Simulation summary

When monoclinic InHf5N4 in Pm, #6 is calculated with rVV10, the mean atomic volume is 14.6 Å³/atom.

We ran PBEsol on monoclinic TiZr2HfO8 in Pm, #6 and found that its mean atomic volume is 19.7 Å³/atom.

We ran HSE06 on cubic Er3CdN in Pm-3m, #221 (remark: doubtful) and found that its mean atomic volume is 21.8 Å³/atom.

When cubic ZrCaCl6 in Fm-3m, #225 is calculated with rev-vdW-DF2, the mean atomic volume is 34.8 Å³/atom.

When monoclinic Al4Ga2N3As3 in Cm, #8 (uniaxial strain ε = -0.8% along [100]) is calculated with PET-MAD-S 1.6 (machine-learned potential), the mean atomic volume is 16.0 Å³/atom.

We ran rev-vdW-DF2 on rhombohedral Sn2VS3Se3 in R3, #146 and found that its mean atomic volume is 23.6 Å³/atom.

When face-centered cubic gold (uniaxial strain ε = -3% along [001]) is calculated with r2SCAN (remark: doubtful: the k-mesh, or the interpolation on it, may be too coarse), the mean atomic volume is 17.5 Å³/atom. Measurements on unstrained Au (Fm-3m) find a volume of 16.96 Å³/atom (diffraction).

We ran PBEsol on vacancy-ordered double perovskite Rb2TiCl6 in Fm-3m and found that its mean atomic volume is 26.9 Å³/atom. As measured, it has a volume of 27.13 Å³/atom (diffraction).